DFT results

In3Ag2Au5 (001) (#15), 10.3 Å film by HISS => theoretical band gap 0.0 eV
chalcopyrite magnesium silicon phosphide (#122), Mo-on-Mg substitution, 1 in 16 by MN12-SX => theoretical largest E_g near the Fermi energy 1.194 eV, theoretical electronic gap between occupied and empty levels 1.194 eV; vs measured: undoped MgSiP2 (chalcopyrite, I-42d): band gap = 2.34 eV (UV-vis-NIR transmittance)